Calculated properties

ScSr2TaO6 (Pmm2, orthorhombic) / DFT (PBE) / volume 13.6 A^3/atom
TiCrNb2N4 (P3m1), at 2.5 GPa / LAK / magnetic moment per atom 0.28 μB/atom
YHf2Zr (Pmm2) / r2SCAN meta-GGA / near-Fermi-level density of states (DOS, window half-width ≈ 0.2 eV) 0.766 states/eV per atom / average Fermi velocity 2.969 10⁵ m/s / Hill-averaged shear modulus GH 51.00 GPa / VRH-averaged elastic modulus E 127.0 GPa / νH 0.244 / vL (polycrystal) 4.077 km s⁻¹
ferroelectric LiTaO3 / MACE-MPA-0 (machine-learned potential) / volume 10.9 A^3/atom [experiment: volume 10.56 Å³/atom (diffraction)]
SiO2 (C2, monoclinic), under uniaxial strain of -3% in the [010] direction, other dimensions fixed / optB88-vdW / calculated band gap 6.44 eV [experiment: unstrained SiO2 (hexagonal, P3121): band gap 8.9 eV (direct)]
Al2NP (P3m1, trigonal), biaxial ε∥ = +2%, (0001) plane / PET-MAD-S 1.6 (machine-learned potential) / strain energy 7.950 meV/atom / ⟨σ∥⟩ (tension positive) 4.080 GPa
tetragonal ZrO2, under uniaxial strain of +2.4% in the [001] direction, other dimensions fixed / DFT (PBEsol) / average nearest-neighbor distance 2.069 Å / minimum distance from Zr to its nearest neighbors 2.069 Å / longest Zr–neighbour distance in the first coordination sphere 2.069 Å
Ni8GeSi7 (Cm), +1.6% biaxial strain in the (001) plane, other dimensions held / r2SCAN meta-GGA / average nearest-neighbor distance 2.288 Å / minimum distance from Ge to its nearest neighbors 2.337 Å / longest Ge–neighbour distance in the first coordination sphere 2.731 Å
GeHf5N8 (I-4, tetragonal) / PET-MAD-S 1.6 (machine-learned potential) (remark: without LO-TO splitting) / ω_max(Γ) 799 1/cm
Ti4CN (I-4m2, tetragonal), -2% strain applied along the [100] axis / DFT (PBE) / calculated band gap 0.00 eV
W3ReS8 (Pmm2), -1.2% uniaxial strain along [001] / r2SCAN+D3(BJ)-ATM / volume 18.0 A^3/atom
In2O3 (P3_121, trigonal) / DFT (PBEsol) / mass density 7.529 g/cm^3 / average nearest-neighbor distance 2.138 Å / length of lattice vector a 5.364 Å / lattice parameter c 7.372 Å / mean In-site bond distance (CN = 3) 2.179 Å [experiment: In2O3 (D5_3, Ia-3): density 7.179 g/cm³]
VReS4 (P-6m2, hexagonal), constrained to the WReS4 lattice / MS2 / near-Fermi-level density of states (DOS, window half-width ≈ 0.2 eV) 0.726 states/eV per atom / spin polarization ratio near the Fermi energy -13.04 % / highest spin moment of any atom 0.699 μ_B
BaCdF2Cl2 (R-3m, rhombohedral), constrained to the BaHgF2Cl2 lattice / HSE06@PBE / calculated band gap 5.12 eV
RbAu (Pm-3m, cubic) / DFT (PBE) / bulk modulus B 10 GPa
MoO3, two-dimensional (2D) nanosheet / DFT (PBE) / EA 6.80 eV
wurtzite ZnSe / DFT (PBE) / calculated direct gap Eg,dir 1.182 eV [experiment: band gap 2.8 eV (wurtzite)]
CdZnAl4O8 (F-43m, cubic) / MACE-MPA-0 (machine-learned potential) / vL (polycrystal) 7.589 km s⁻¹ / transverse acoustic velocity vT in polycrystalline form 3.970 km s⁻¹ / θD^el 608.2 K
HfZrGe2O8 (I-4, tetragonal), biaxial ε∥ = +2%, (100) plane / DFT (PBE) / volume 11.0 A^3/atom
SrCuZnGe2 (I-4m2, tetragonal), biaxial ε∥ = +1.5%, (001) plane / DFT (PBEsol) / near-Fermi-level density of states (DOS, window half-width ≈ 0.2 eV) 0.252 states/eV per atom / strain energy 2.821 meV/atom
CaAl2Si2-type BaCd2As2 (P-3m1) / vdW-DF / bulk modulus B 40 GPa
TiSiC2 (P6_3mc, hexagonal) / DFT (PBE) / volume 11.9 A^3/atom
CrVTe4 (P2/m, monoclinic) / rev-vdW-DF2 / near-Fermi-level density of states (DOS, window half-width ≈ 0.2 eV) 0.741 states/eV per atom / spin polarization ratio near the Fermi energy 67.95 % / highest spin moment of any atom 2.683 μ_B
BaCdAsF (P4/nmm, tetragonal), constrained to the BaCdSbF lattice / r2SCAN meta-GGA / calculated band gap 1.11 eV